formula & symmetry & case & functional & remark & atomic volume [A^3/atom] & measured \\
\hline
orthorhombic nickel germanide & - & biaxially strained by -1% in the (001) plane & PBEsol & - & 13.0 & unstrained NiGe (Pnma): volume 13.40 Å³/atom (diffraction) \\
tetragonal Ga2AgNaTe4 & I-42m & - & r2SCAN & - & 32.2 & - \\
orthorhombic CoVTa5Sb & Pmm2 & - & HSE06 & doubtful & 17.1 & - \\
monoclinic Sn2ZrS4Se2 & Cm & under uniaxial strain of +0.8% in the [010] direction & PET-OMat-S+D3(BJ) (machine-learned potential) & - & 23.6 & - \\